Simulation summary

In3Te2 [R-3m, rhombohedral] / r2SCAN+rVV10 / volume: 34.1 Å³/atom
cubic perovskite BaZrO3 / r2SCAN+rVV10 / volume: 14.8 Å³/atom; vs experiment: volume = 14.73 Å³/atom (diffraction)
CuTaO3 [C2/m, monoclinic] / r2SCAN / volume: 13.7 Å³/atom
Ag2HgSiTe4 [I-42m, tetragonal] / r2SCAN+rVV10 / volume: 31.0 Å³/atom
Ho2SnI2 [R-3m, rhombohedral] / r2SCAN+rVV10 / volume: 34.5 Å³/atom
CuInSeS [I212121, orthorhombic] / r2SCANh / volume: 22.8 Å³/atom
LiZnAsO4 [Imma, orthorhombic] / r2SCAN / volume: 10.3 Å³/atom
β-AlF3 / r2SCAN / volume: 12.2 Å³/atom; vs experiment: volume = 12.36 Å³/atom (diffraction)
CdI2-type SnSe2 / HSE06+D3 / volume: 24.6 Å³/atom; vs experiment: volume = 25.74 Å³/atom (diffraction)
Sr4Te3 [Pm-3m, cubic] / rev-vdW-DF2 / volume: 41.2 Å³/atom
Ca3AlN3 [P63/m, hexagonal] / r2SCAN / volume: 16.0 Å³/atom
GdRuPO [P4/nmm, tetragonal] / r2SCAN / volume: 15.9 Å³/atom